First-principles data

* SiC (Imm2), at 8 GPa: HSE06 hybrid DFT theoretical smallest direct gap 2.474 eV [measured: SiC (cubic, F-43m) at ambient pressure: smallest direct gap = 6.0 eV (300 K)]
* barium selenide (BaSe) (P6₃/mmc): GW (G0W0 from HSE06) theoretical smallest direct gap 3.523 eV [measured: BaSe (NaCl structure, Fm-3m): smallest direct gap = 3.66 eV (2 K, at X)]
* Se₅S₃ (P1), 2 GPa: M05-2X theoretical smallest direct gap 4.933 eV
* zinc nitride (Zn₃N₂) (C2/m): HSEsol (remark: doubtful) theoretical smallest direct gap 0.863 eV [measured: Zn3N2 (cubic anti-bixbyite, Ia-3): optical gap = 1.35 eV (film, optical transmittance and reflectance)]
* gallium aluminum oxide (GaAlO₃) (R3m), 2 GPa: M06-2X theoretical smallest direct gap 8.134 eV [measured: GaAlO3 (alloy, R-3c): band gap = 6.45 eV (film, XPS energy-loss onset)]
* Ti₃CO₈ (P1): HSE06 hybrid DFT theoretical smallest direct gap 5.143 eV, hole mass (harmonic mean over directions) 3.291 m_e
* α-Si₃N₄, +4.5% equibiaxial strain in (112̄0): HSE06 hybrid DFT theoretical smallest direct gap 5.900 eV [measured: unstrained Si3N4 (P31c): optical gap = 5.6 eV (powder, diffuse reflectance edge)]
* RbI2 (C2/m), on the lattice of CsI2: r2SCAN meta-GGA theoretical smallest direct gap 2.134 eV